Tl2B2Se7 (C2/c): theory against experiment

### Volume
| source | value | notes |
|---|---|---|
| r²SCAN | 26.71 Å³/atom | calculated |
| r2SCAN+rVV10 | 25.5 Å³/atom | calculated |
| HSE06+D3 | 25.5 Å³/atom | calculated |
| measured | 25.43 Å³/atom | diffraction |